{"formula": "CsSrBr3", "sg": "Pnma", "xc": "HSE06@PBE", "calculated minimum direct energy gap [eV]": 5.867}
{"formula": "wolframite-type ScNbO4", "sg": "No. 13", "case": "(001)-oriented surface, 10.1 Å thick film", "xc": "DFT-PBE", "calculated minimum direct energy gap [eV]": 3.082, "measured": "bulk ScNbO4 (monoclinic wolframite-type, P2/c): band gap 4.8 eV (powder, UV-vis diffuse reflectance)"}